At the MACE-MPA-0 (machine-learned potential) level, CoNi3GeSi3 (Pm) shows a G<sub>Hill</sub> of 73.05 GPa, an aggregate Young's modulus Y (VRH) of 190.4 GPa, a ν (Hill average) of 0.303, a longitudinal wave velocity of the polycrystalline aggregate of 6.260 km/s, a shear sound speed (polycrystalline) of 3.328 km/s and a Θ<sub>D</sub> (elastic) of 479.2 K.
At the r²SCAN+rVV10 level, Au2AgSn (Amm2) shows a DOS near E<sub>F</sub> (about ±0.2 eV) of 0.261 states/eV per atom.
At the PBEsol level, NbFeBa<sub>2</sub>O<sub>6</sub> (P4/mmm) (-1% biaxial strain in the (001) plane) shows a DOS near E<sub>F</sub> (about ±0.2 eV) of 0.244 states/eV per atom, a spin polarisation near the Fermi level of -46.28 %, a maximum spin magnetic moment on a single atom of 3.281 μ_B, an energy difference ΔE with respect to the unstrained lattice of 2.806 meV/atom and an avg. in-plane stress (+ = tension) of -3.201 GPa.
According to PBE, Hg2AuBi (F-43m) has a DOS near E<sub>F</sub> (about ±0.2 eV) of 0.548 states/eV per atom and a Fermi-surface average of v<sub>F</sub> of 7.693 10⁵ m/s.
According to PBEsol, Nb<sub>2</sub>Ti<sub>3</sub>HfN<sub>6</sub> (P3m1) (at 4 GPa) has a DOS near E<sub>F</sub> (about ±0.4 eV) of 0.411 states/eV per atom.
At the vdW-DF-cx level, Cu<sub>2</sub>In (P-3m1) shows a cell volume per atom of 15.5 Å^3/atom.
According to PBE, AlBN<sub>2</sub> (Cm) (+0.5% biaxial strain in the (001) plane) has an ε<sub>s</sub> of 11.0.
According to AM05, huanzalaite (WMgO<sub>4</sub>) has a theoretical band gap of 3.21 eV. As measured, WMgO4 (P2/c) has a band gap of 4.06 eV (wolframite, monoclinic).